Calculated properties

[PET-OMAD-S+D3(BJ) (machine-learned potential)] HgSe2Zn (space group P3m1, trigonal), P3m1 order with 38% unlike pairs: bulk elastic modulus = 60 GPa
[PBEsol] Ga2InO6Y (space group P-3m1, trigonal): mean atomic volume = 12 Å³ per atom
[PET-OMAD-S (machine-learned potential)] Al3As3In2Sb2 (space group Cm, monoclinic): mean atomic volume = 27 Å³ per atom
[rVV10] Nb3O8Ti (space group P2/m, monoclinic): mean atomic volume = 12 Å³ per atom
[HSE06@PBE] MoSe3TeW, 2D form, -0.75% uniaxial strain along a shortest lattice vector: calculated lowest direct band-gap energy E_dir = 1.889 eV
[r2SCAN] AlN2Y (space group R-3m, rhombohedral) (remark: doubtful: it includes the strain energy of another functional's geometry): formation energy per atom = -1.4 eV per atom
[PBEsol] GeO3Sn (space group Pm-3m, cubic): mean atomic volume = 13 Å³ per atom
[GLLB-SC] wolframite-type ScTaO4 (space group P2/c), +1.5% uniaxial strain along [001]: calculated electronic band gap = 6.9 eV
[PET-OMAD-S (machine-learned potential)] MoReS4, 2D form (remark: without LO-TO splitting): highest optical phonon frequency at Γ = 404 1/cm
[GFN1-xTB (tight binding)] rutile (titanium(IV) oxide), +2% uniaxial strain along [001]: mean atomic volume = 9 Å³ per atom [experiment: unstrained TiO2 (P42/mnm): volume = 10.39 Å³/atom (diffraction)]
[r²SCAN+rVV10] graphite (C) (space group P63/mmc), +1% biaxial strain in the (0001) plane: mean atomic volume = 9 Å³ per atom [experiment: unstrained C (P63/mmc): volume = 8.82 Å³/atom (diffraction)]
[LDA] HfSeTe, 2D form, on the lattice of MoSeTe: density of states within about 0.2 eV of the Fermi energy = 0.409 states/eV per atom
[rev-vdW-DF2] löllingite-type ruthenium diarsenide: calculated lowest direct band-gap energy E_dir = 0.770 eV
[LDA] BiGeSbTe4 (space group P2, monoclinic): mean atomic volume = 32 Å³ per atom
[PBE] HgPbSTe (space group R3m, rhombohedral): mean atomic volume = 36 Å³ per atom
[PBE+D3] AlGaP2 (space group P3m1, trigonal): effective mass of electrons = 0.36 m0
[PBEsol] VMoGeSi3 (space group Amm2): calculated density = 6.294 g/cm3, average nearest-neighbor distance = 2.587 Å, lattice parameter a = 4.500 Å, unit-cell edge length b = 4.514 Å, lattice parameter c = 7.892 Å, mean V-site bond distance (CN = 10) = 2.608 Å
[PBE+D3(BJ)] I2LaN2Sb (space group Pmm2, orthorhombic), at 2 GPa: mean atomic volume = 25 Å³ per atom
[GW (G0W0 from PBE)] zinc monoxide (space group F-43m, cubic): calculated electronic band gap = 1.9 eV [experiment: band gap = 3.27 eV (zinc blende)]
[PET-OMat-S (machine-learned potential)] MnFe2Ni3 (space group C2/m), -0.5% biaxial strain in the (100) plane: mean atomic volume = 11 Å³ per atom
[PBEsol+D3(BJ)] CsI6RbSn (space group F-43m, cubic), +0.75% uniaxial strain along [111]: mean atomic volume = 39 Å³ per atom
[PET-OMat-S (machine-learned potential)] SSe5Sn5Zn (space group Pm, monoclinic) (remark: without LO-TO splitting): highest optical phonon frequency at Γ = 243 1/cm
[r2SCAN] Nb2Mo3 (space group C2/m), +1% uniaxial strain along [100]: mean atomic volume = 16 Å³ per atom
[revTPSS] AgCuSc2 (space group P4mm, tetragonal) (remark: doubtful: it includes the strain energy of another functional's geometry): formation energy per atom = -0.1 eV per atom